compound & space group & case & functional & remark & result & experiment \\
\hline
Cu$_{3}$AgIn$_{5}$ & I$\bar{4}$m2, no. 119 & - & WC & doubtful: it includes the strain energy of another functional's geometry & formation energy 0.00 eV per atom & - \\
Co$_{3}$Ni$_{2}$ & P$\bar{3}$m1, no. 164 & - & EAM (force field) & - & elastic constant C44 60.23 GPa; Poisson's ratio (Hill average) 0.324; longitudinal speed of sound in a polycrystal 5.508 km/s; transverse speed of sound in a polycrystal 2.813 km/s; elastic Debye temperature 421.1 K & - \\
Pd3Mg & I4/mmm & - & PBEsol+DMFT & - & largest lasting moment of a d shell in the paramagnet 0.021 μB; largest instantaneous moment of a d shell 0.497 μB; mass enhancement of the quasiparticles 1.006 & - \\
Ir4AgCu & Amm2 & +1.2% uniaxial strain along [010] & DFT-LDA & - & density of states within about 0.2 eV of the Fermi level 1.295 states/eV per atom & - \\
C$_{8}$H$_{7}$BrO$_{2}$ & P$\bar{1}$, no. 2 & +1% biaxial strain in the (001) plane & HSE06+D3(BJ) & doubtful & hole mass (harmonic mean over directions) 3.413 m_e & - \\
SrSnZr$_{2}$O$_{6}$ & R3, no. 146 & - & r²SCAN & - & shear modulus (Hill average) 35.29 GPa; Young's modulus (Hill average) 91.70 GPa; elastic constant C11 186.2 GPa; elastic constant C12 92.93 GPa; elastic constant C13 47.20 GPa & - \\
ZrB12 & Fm-3m & - & r²SCAN & - & formation energy -0.23 eV per atom & - \\
ordered MnAl$_{0.5}$Ga$_{0.5}$ & P4/mmm, no. 123 & - & GGA-PBEsol & - & volume 12.7 Å³ per atom & - \\
SnCdSeTe & Pmmm & at 2 GPa & DFT-LDA & - & density of states within about 0.2 eV of the Fermi level 0.207 states/eV per atom & - \\
TaAu$_{2}$ & Immm, no. 71 & - & HSE & - & transverse speed of sound in a polycrystal 2.006 km/s; elastic Debye temperature 260.3 K & - \\
VCrO2 & R-3m & - & SOGGA & not the ground state & volume 10.0 Å³ per atom & - \\
Pd2AuTe6 & P-31m & - & PET-OMAD-S (machine-learned potential) & - & elastic constant C44 42.08 GPa; Poisson's ratio (Hill average) 0.321; longitudinal speed of sound in a polycrystal 3.557 km/s; transverse speed of sound in a polycrystal 1.827 km/s; elastic Debye temperature 210.4 K & - \\
MnCoNi$_{4}$ & Pmmm, no. 47 & - & PBEsol+DMFT & - & largest lasting moment of a d shell in the paramagnet 2.976 μB; largest instantaneous moment of a d shell 3.285 μB & - \\
LaSr3Pd & I4mm & - & WC & - & density of states within about 0.2 eV of the Fermi level 1.055 states/eV per atom & - \\
NbW$_{3}$Se$_{5}$Te$_{3}$ & P3m1, no. 156 & +3% uniaxial strain along [0001] & r2SCAN+rVV10 & - & mean transverse strain -0.131 % & - \\
V$_{3}$Mo$_{2}$Cr$_{4}$ & P$\bar{3}$m1, no. 164 & at 5 GPa & GGA-PBEsol & - & density of states within about 0.2 eV of the Fermi level 0.551 states/eV per atom & - \\
Ba$_{2}$SrLu$_{4}$O$_{9}$ & R32, no. 155 & at 15 GPa & HSE & - & calculated smallest direct gap 4.907 eV & - \\
TaPt2 & Fd-3m & - & r²SCAN & - & volume 16.4 Å³ per atom & TaPt2 (Cmcm): volume 15.90 Å³/atom (diffraction) \\
ordered Ba$_{0.5}$Sr$_{0.5}$ZrO$_{3}$ & R3m, no. 160 & at 20 GPa & GGA-PBEsol & doubtful: the cell's symmetry or starting geometry may have kept it from a lower structure & mean distance to the nearest neighbour 2.173 Å; shortest distance from Sr to its first shell of neighbours 2.823 Å; longest distance from Sr to its first shell of neighbours 2.823 Å & - \\
HfVMoGa4 & I-4m2 & - & PET-OMAD-S (machine-learned potential) & - & shear modulus (Hill average) 85.22 GPa; Young's modulus (Hill average) 213.6 GPa; elastic constant C11 249.3 GPa; elastic constant C12 118.8 GPa; elastic constant C13 75.54 GPa; elastic constant C33 261.5 GPa & - \\
ordered In$_{0.75}$Al$_{0.25}$As$_{0.5}$Sb$_{0.5}$ & Amm2, no. 38 & - & PET-OMat-S (machine-learned potential) & - & volume 31.3 Å³ per atom & - \\
NaSbTe2 & C2/c & - & r²SCAN & - & volume 33.4 Å³ per atom & - \\
Ga$_{4}$Al$_{3}$P$_{2}$As$_{5}$ & R3m, no. 160 & - & GGA-PBEsol & - & formation energy -0.39 eV per atom & - \\
ordered PbMg$_{3}$Se$_{2}$Te$_{1.5}$S$_{0.5}$ & Fmm2, no. 42 & -2% biaxial strain in the (001) plane & GGA-PBEsol & - & volume 30.5 Å³ per atom & - \\
Y$_{5}$NiS$_{4}$ & I4/m, no. 87 & - & MACE-MPA-0 (machine-learned potential) & - & bulk modulus 78 GPa & - \\
Sr$_{3}$NbN$_{3}$ & Cmcm, no. 63 & - & GGA-PBEsol & - & calculated band gap 0.70 eV & - \\
ordered Ta$_{0.5}$Nb$_{0.5}$C & C2/m, no. 12 & R-3m order & DFT-LDA & doubtful: it includes the strain energy of another functional's geometry & energy relative to the Cm order -0.243 meV/atom & - \\
Mg2YbWO6 & R3 & on the lattice of Mg2ScWO6 & GGA-PBEsol & 4f levels left out & calculated band gap 3.52 eV & - \\
Be$_{8}$HfNb$_{3}$ & Fmmm, no. 69 & - & HSE & - & calculated band gap 0.00 eV & - \\
AgCu4Mg3Zn & Fmm2 & - & PET-MAD-S 1.6 (machine-learned potential) & - & formation energy -0.04 eV per atom & - \\
La$_{6}$LuSe$_{8}$ & Fm$\bar{3}$m, no. 225 & - & HSE & - & bulk modulus 64 GPa & - \\
Ba$_{2}$CoZnO$_{2}$S$_{2}$ & P3m1, no. 156 & - & r²SCAN & - & magnetic moment 0.38 μB per atom & - \\